First-principles data

| crystal | symmetry | case | theory | remark | result | experiment |
|---|---|---|---|---|---|---|
| fcc lithium metal | - | - | PBE+D3 | - | calculated band gap 0.0 eV | Li (phase not stated): band gap 0 eV (a metal, no gap) |
| molybdenum(VI) oxide | Pna2_1 | shear strain of +1.5% between the [001] and [010] directions | HSE06@PBE | - | calculated smallest direct gap 3.235 eV | MoO3 (orthorhombic alpha-MoO3, Pnma): smallest direct gap 3.2 eV (nanostructure, diffuse reflectance spectroscopy) |
| ordered GaSe0.125S0.875 | P3m1 | - | PET-OMAD-S+D3(BJ) (machine-learned potential) | without LO-TO splitting | highest zone-center phonon frequency 363 cm⁻¹ | - |
| niobium oxide diiodide | C2 | uniaxial strain ∥ [001]: -2% | MACE-MPA-0+D3(BJ) (machine-learned potential) | - | lowest optical phonon at the zone centre (negative if imaginary) 45.45 cm⁻¹ | - |
| ordered HgSe0.4Te0.6 | I-4m2 | - | PET-OMAD-S+D3(BJ) (machine-learned potential) | - | formation energy -0.1 eV per atom | - |
| GeSi5 | Pmma | uniaxial strain ∥ [010]: -1.6% | GFN1-xTB (tight binding) | - | hole mass (harmonic mean over directions) 0.279 m_e; energy relative to the unstrained cell 2.195 meV/atom; uniaxial stress, positive in tension -1.975 GPa | - |
| PtPdSe2S2 | P2_1 | uniaxial strain ∥ [100]: +1.5% | rev-vdW-DF2 | - | volume 21 Å³ per atom | - |
| MgAl2HfO6 | I-42m | - | WC | doubtful: it includes the strain energy of another functional's geometry | formation energy -3.0 eV per atom | - |
| ordered Ba0.5Ca0.5HfO3 | P4/mmm | - | r2SCAN meta-GGA | - | mean electron effective mass 0.48 electron masses | - |
| Cs4BaBr6 | R-3c | +3.6% strain along [11-20], no Poisson relaxation | DFT (PBEsol) | doubtful | hole mass (harmonic mean over directions) 1.633 m_e | - |
| Cd2HgS2Te | P3m1 | - | PET-OMAD-S (machine-learned potential) | - | bulk modulus 51 GPa | - |
| PdCoNi2 | F-43m | - | LDA (VWN) | - | net magnetic moment 0.8 μB per atom | - |
| tungsten disulphide | - | sheet, ε_biax = +3% in plane | DFT-LDA | - | mean distance to the nearest neighbour 2.403 Å; height between the outermost atoms 3.051 Å; shortest distance from W to its first shell of neighbours 2.403 Å; longest distance from W to its first shell of neighbours 2.403 Å | - |
| calcium nitride chloride | R-3m | uniaxial strain ∥ [0001]: -1% | r2SCAN meta-GGA | - | mean electronic relative permittivity 4.326 | - |
| CoMg2 | P-3m1 | - | r2SCAN meta-GGA | - | net magnetic moment 0.5 μB per atom | - |
| Ba2HgO3 | C2/c | - | DFT (PBE) | - | volume 20 Å³ per atom | - |